DFT results

r²SCAN+U gives Y7Cu16FeO32 (space group No. 5) a cell volume per atom of 11 Å³/atom. B3LYP gives Si29C3 (space group No. 217) (spin-unpolarized) a cell volume per atom of 18 Å³/atom. PBEsol gives ZrCoP (space group No. 62) a cell volume per atom of 14 Å³/atom. r²SCAN+rVV10 predicts that Sr9Sn3N2 (space group No. 164) has a cell volume per atom of 31 Å³/atom. r2SCAN predicts that Ti6Ga2N (space group No. 123) has a cell volume per atom of 15 Å³/atom. r2SCAN predicts that Ba2Nd2Cu2Ti2O11 (space group No. 123) has a cell volume per atom of 13 Å³/atom. In experiments on it, the volume is 12.70 Å³/atom (diffraction). HSE06 predicts that Cu2Se3 (space group No. 15) has a cell volume per atom of 22 Å³/atom. r²SCAN+rVV10 predicts that beta-Li3Sb (spin-unpolarized) has a cell volume per atom of 17 Å³/atom. Measurements on Li3Sb (Fm-3m) find a volume of 17.75 Å³/atom (diffraction). r²SCANh predicts that LaCu3Cr4O12 (space group No. 204) has a cell volume per atom of 10 Å³/atom. r²SCAN+rVV10 gives Sr2Bi2S5 (space group No. 164) a cell volume per atom of 27 Å³/atom. r²SCANh predicts that BaSr15In16O40 (space group No. 1) has a cell volume per atom of 16 Å³/atom. r2SCAN predicts that Zr6Cu16Al7 (space group No. 225) has a cell volume per atom of 14 Å³/atom. r2SCAN gives Sc3Te4 (space group No. 139) a cell volume per atom of 28 Å³/atom. r²SCAN+rVV10 gives Mg4VO5 (space group R-3m) a cell volume per atom of 9 Å³/atom. r²SCAN+rVV10 predicts that Ca4Ti4O11 (space group No. 1) has a cell volume per atom of 12 Å³/atom. r²SCAN+D4 gives HoTeI (space group No. 59) a cell volume per atom of 38 Å³/atom. r2SCAN gives PbCu16B15Se32 (space group I-4) a cell volume per atom of 18 Å³/atom. r²SCAN+rVV10 predicts that Cu2CdGeTe3S (space group No. 8) has a cell volume per atom of 26 Å³/atom. r2SCAN gives La36W5SeO72 (space group P-1) a cell volume per atom of 16 Å³/atom. r2SCAN predicts that CdSnN2 (space group Pmc21) has a cell volume per atom of 16 Å³/atom. r²SCAN+rVV10 gives Ti3Ge (space group P42/n) (no spin) a cell volume per atom of 17 Å³/atom. r²SCAN+rVV10 predicts that Ag3CdF6 (space group No. 14) has a cell volume per atom of 14 Å³/atom. r2SCAN predicts that Ta2WGa2 (space group P4/mbm) has a cell volume per atom of 16 Å³/atom. r²SCAN+rVV10 predicts that AgCdF6 (space group No. 2) has a cell volume per atom of 14 Å³/atom.